Calculated properties

Crystal & Symmetry & Theory & Result & observed \\
\hline
Ti$_{4}$Nb$_{2}$AgHg & Pmmm & r2SCAN+rVV10 & density 8.25 g/cc; energy above the convex hull of competing phases 84 meV atom⁻¹; atomization energy per atom 4.65 eV atom⁻¹; DOS at the Fermi level 0.68 per eV per atom & - \\
V3Te4 & C2/m & r2SCAN+rVV10 & V/N 24 Å³/atom & volume 22.29 Å³/atom (diffraction) \\
CuHgBeAlTe$_{4}$ & I-4 & DFT-r2SCAN & density 6.06 g/cc; energy above the convex hull of competing phases 9 meV atom⁻¹; atomization energy per atom 2.97 eV atom⁻¹ & - \\
KSrRh$_{3}$PtBi$_{4}$ & P4/nmm & r2SCAN+rVV10 & density 9.77 g/cc; energy above the convex hull of competing phases 63 meV atom⁻¹; atomization energy per atom 4.04 eV atom⁻¹; DOS at the Fermi level 0.58 per eV per atom & - \\
SrZr$_{4}$N$_{6}$ & P2/m & r2SCANh & magnetic moment per atom 0.0 μB per atom & - \\
YRu2Si2 & I4/mmm & DFT-r2SCAN & magnetic moment per atom 0.0 μB per atom & - \\
Sr2RuMoO8 & I-4, No. 82 & DFT-r2SCAN & E$_{form}$ -2.3 eV atom⁻¹ & - \\
Ac$_{2}$Ti$_{2}$O$_{7}$ & Fd-3m & r2SCAN+U & E$_{form}$ -3.5 eV atom⁻¹ & - \\